DFT results

Compound, Space group, Case, Theory, Average volume per atom [Å³/atom], lab value
monoclinic In₂ScGaN₄, Cm, -, DFT (r2SCAN), 11.6, -
willemite-II Si₃N₄, I4̄3d, -1.5% [111] uniaxial strain, PET-OMat-S+D3(BJ) (machine-learned potential), 9.5, "unstrained Si3N4 (P63/m): volume 10.39 Å³/atom (150 K, diffraction)"
CoBi2Te4, R-3m, -, rev-vdW-DF2, 29.0, -
orthorhombic NiCo₂Pt₃, Cmmm, -, PET-OMat-S (machine-learned potential), 13.4, -